First-principles data

With r²SCANh, we obtain for beta-MgMoO$_4$ an atomic volume of 13.3 Å^3/atom. In experiments on it, the volume is 13.23 Å³/atom (293 K, diffraction).
With r²SCANh, we obtain for La3Ni (Pnma) an a-axis length of 7.142 Å, a unit-cell parameter b of 10.494 Å and a unit-cell parameter c of 6.689 Å.
With r²SCAN, we obtain for perovskite KZnF$_3$ (remark: of the electrons alone, at long wavelengths) an index of refraction (n) of 1.51 and a birefringence Δn of 0.000. When it is measured, the refractive index is 1.53 (at 589 nm).
Calculations on Ir2 S3 (Pbcn) with r²SCAN-L yield an atomic volume of 16.1 Å^3/atom.